First-principles data

B3Ca4NaO9 in P1, triclinic by r2SCAN meta-GGA => net spin moment 0.00 μB per atom
monoclinic germanium phosphide in C2/m, monoclinic by HSE06 hybrid DFT => calculated direct band gap 1.34 eV [experimental value: band gap = 0.9 eV]
IrRhS3 in R-3, rhombohedral by r2SCAN meta-GGA => mean atomic volume 16.4 A^3/atom
B2RuY in Pnma, orthorhombic by r²SCAN+rVV10 => largest principal plasma frequency 2.26 eV, difference between the maximum and minimum plasma frequencies 0.18 eV
Nb2O7Te in C2, monoclinic by r2SCAN meta-GGA => ε∞ 5.24
potassium cyanate in Pbcm, orthorhombic by r2SCAN meta-GGA => net spin moment 0.00 μB per atom
LuCuS2 in R3m by r2SCAN meta-GGA => ε∞ 7.45, lowest optical phonon frequency at Γ 43 cm-1, highest zone-centre vibrational frequency including the LO shift 368 cm-1, mean wavenumber of the polar vibrational modes 139 cm-1
TiRe2Al in Fm-3m by BEEF-vdW => ρ_calc 12.54 g/cc, electronic DOS g(EF) 1.23 per eV per atom
CaPdZn in Pnma by r2SCAN meta-GGA => energy width of the hyperbolic regime 0.00 eV, chroma C* 12, L* 86, a* value -6, b* (yellowness/blueness) 11, minimum ħω_p over polarizations 4.47 eV
ClSe2Sn2Tl in Pmn21, orthorhombic by HSE06 hybrid DFT => calculated direct band gap 1.13 eV
B2O3 in P61 by r2SCAN meta-GGA => calculated direct band gap 8.31 eV
LiCu2TaTe4 in P-42m by r2SCAN meta-GGA => heat of formation -0.48 eV per atom
Hf2Ni in I4/mcm, tetragonal by r2SCAN meta-GGA => current spin polarization P (majority minus minority) 0.0 %
O5SSr2TaTi in P4mm, tetragonal by r2SCAN meta-GGA => net spin moment 0.00 μB per atom
InK2Sb2 in Pnma, orthorhombic, temperature: 300 by r²SCAN+rVV10 => κL along the highest-κ direction at 300 K (r2SCAN, BTE) 0.37 W/(m·K), κL (avg., isotopically pure, 300 K, r2SCAN-BTE) 0.33 W/(m·K), relative weight of four-phonon processes in the scattering of heat-conducting phonons at 300 K (r2SCAN Boltzmann transport) 13 %, phonon mean free path at 50% cumulative lattice thermal conductivity at 300 K (BTE, r2SCAN) 14.0 nm, κ_lat along the a axis at 300 K from the phonon Boltzmann equation in r2SCAN 0.37 W/(m·K), b-axis κl at T = 300 K obtained by solving the BTE with the r²SCAN functional 0.32 W/(m·K)
HNa3Se in Pm-3m, cubic by r²SCAN+rVV10 => net spin moment 0.00 μB per atom